{"formula": "tetragonal Fe2Pt", "sg": "I41/amd, tetragonal", "case": "(001)-oriented surface, 16.9 Å film", "xc": "PBEsol", "calculated energy gap [eV]": 0.00}
{"formula": "rhombohedral Ba2PtCu", "sg": "R3m, rhombohedral", "case": "(11-20)-oriented surface, 4.4 Å film", "xc": "HSE06", "calculated energy gap [eV]": 0.00}
{"formula": "monoclinic Ni7Al3", "sg": "C2/m, monoclinic", "case": "(010)-oriented surface, 5.4 Å film", "xc": "optPBE-vdW", "calculated energy gap [eV]": 0.00}
{"formula": "hexagonal dizirconium silicide (Zr2Si)", "sg": "P-62m, hexagonal", "xc": "PBEsol", "calculated energy gap [eV]": 0.00, "measured": "Zr2Si (tetragonal, I4/mcm): band gap = 0 eV (metallic, no gap)"}
{"formula": "monoclinic Hf2Pt3S7Se3", "sg": "Cm, monoclinic", "xc": "HSEsol+SOC", "calculated energy gap [eV]": 1.19}
{"formula": "Y3PdAl3Si2", "sg": "P-62m", "case": "(10-10) surface, 17.8 Å film", "xc": "HSEsol", "calculated energy gap [eV]": 0.00}
{"formula": "triclinic Cd2SnGeP3As", "sg": "P1, triclinic", "xc": "r2SCAN0", "calculated energy gap [eV]": 1.96}
{"formula": "monoclinic Tl5In3C6", "sg": "Pm, monoclinic", "xc": "OFR2", "calculated energy gap [eV]": 0.00}
{"formula": "Co6Ga4SnGe3", "sg": "C2", "xc": "HSE06", "calculated energy gap [eV]": 0.00}
{"formula": "rhombohedral Ru2PtNiAl4", "sg": "R-3m, rhombohedral", "case": "(11-20)-oriented surface, 6.3 Å film", "xc": "HSE03", "calculated energy gap [eV]": 0.00}
{"formula": "tetragonal LiSr2RuO6", "sg": "I4/m, tetragonal", "case": "(100)-oriented surface, 8.2 Å film", "xc": "HSE06", "calculated energy gap [eV]": 0.00}
{"formula": "orthorhombic Cu2HgGeS2Te2", "sg": "Fmm2, orthorhombic", "case": "(110)-oriented surface, 11.6 Å film", "xc": "SG4", "calculated energy gap [eV]": 0.68}
{"formula": "monoclinic La4Pd4ZnSn3", "sg": "Pm, monoclinic", "xc": "rev-vdW-DF2", "calculated energy gap [eV]": 0.00}
{"formula": "tetragonal FeIr2Rh", "sg": "I4/mmm, tetragonal", "xc": "PBEsol", "calculated energy gap [eV]": 0.00}
{"formula": "Zr4PtCu", "sg": "I422", "case": "(100) surface, 10.0 Å film", "xc": "r2SCAN+SOC", "calculated energy gap [eV]": 0.00}
{"formula": "rhombohedral CaHgBr2", "sg": "R-3m, rhombohedral", "case": "(11-20)-oriented surface, 14.5 Å film", "xc": "MS-PBEl", "calculated energy gap [eV]": 2.30}
{"formula": "orthorhombic V3Cu", "sg": "Cmmm, orthorhombic", "case": "(010)-oriented surface, 3.9 Å film", "xc": "HSE06", "calculated energy gap [eV]": 0.00}
{"formula": "V2Se3", "sg": "C2/m", "case": "sheet, 1 layer", "xc": "r2SCAN", "calculated energy gap [eV]": 0.00}
{"formula": "orthorhombic BaSrRhH5", "sg": "Imm2, orthorhombic", "xc": "r2SCANh", "calculated energy gap [eV]": 1.12}
{"formula": "Mg2Pd2Ga3", "case": "(001) film, about 12 Å thick (on the ordered crystal's own axes)", "xc": "HSE12s", "calculated energy gap [eV]": 0.00}
{"formula": "hexagonal TaFeB4", "sg": "P6/mmm, hexagonal", "case": "(11-20)-oriented surface, 9.3 Å film", "xc": "HSE06", "calculated energy gap [eV]": 0.00}
{"formula": "tetragonal La4PdAg3", "sg": "P4/mmm, tetragonal", "case": "(110)-oriented surface, 13.2 Å film", "xc": "PBEsol", "calculated energy gap [eV]": 0.00}
{"formula": "LaSe2", "sg": "Immm", "case": "(100) surface, 4.3 Å film", "xc": "r2SCAN", "calculated energy gap [eV]": 1.91, "measured": "LaSe2 (P21/c): band gap = 1.06 eV (film, optical transmission)"}
{"formula": "tetragonal Y4IrAg3", "sg": "P4/mmm, tetragonal", "case": "(110)-oriented surface, 4.9 Å film", "xc": "vdW-DF-C09", "calculated energy gap [eV]": 0.00}